1. Cu2SiS3 (Fdd2): HSE06 hybrid DFT calculated widest gap near the Fermi level 2.176 eV, calculated gap between filled and empty levels 2.176 eV [lab value: Cu2SiS3 (Cc): band gap = 2.56 eV (powder)]
2. MoCu₂Se₄ (I4̄2m, no. 121), vanadium substitutional on Mo, 1 out of 5: r2SCAN meta-GGA calculated widest gap near the Fermi level 0.964 eV, calculated gap between filled and empty levels 0.000 eV
3. K₃HWOS₄ (Pmn2₁, no. 31), vanadium substitutional on W, 1 out of 4: GGA-PBEsol calculated widest gap near the Fermi level 2.093 eV, calculated gap between filled and empty levels 0.080 eV
4. stannite ZnCu₂SiTe₄ (I4̄2m, no. 121): GGA-PBEsol calculated widest gap near the Fermi level 0.204 eV, calculated gap between filled and empty levels 0.204 eV [lab value: band gap = 1.47 eV (stannite, 300 K, direct)]
5. kagome-staircase V₂Ni₃O₈: HSE06 hybrid DFT calculated widest gap near the Fermi level 3.444 eV, calculated gap between filled and empty levels 3.444 eV, largest spin moment on one atom 1.722 μB [lab value: band gap = 2.29 eV (Kagome staircase, single crystal, 300 K, optical absorption), ordered moment = 2.4 μB (single crystal, for Ni, 0.1 K, single-crystal neutron diffraction)]
6. BiO₂ (C2/c, no. 15), P substitutional on Bi (6-fold site), 1 out of 12: sX-LDA calculated widest gap near the Fermi level 2.038 eV, calculated gap between filled and empty levels 2.038 eV [lab value: undoped BiO2 (C2/c): band gap = 2.0 eV (powder)]
7. Si₆CGe₅ (C2, no. 5), Sn substitutional on Si (site 2 of 3), 1 out of 24: r2SCAN0 calculated widest gap near the Fermi level 1.445 eV, calculated gap between filled and empty levels 1.445 eV
8. ordered CuGa₀.₅Al₀.₅Se₂ (I4̄2m, no. 121), Zn substitutional on Al, 1 out of 5: GGA-PBEsol calculated widest gap near the Fermi level 0.263 eV, calculated gap between filled and empty levels 0.000 eV [lab value: undoped CuGa0.5Al0.5Se2 (alloy): band gap = 2.21 eV (single crystal, 10 K, from A exciton series, wavelength-modulated reflectivity)]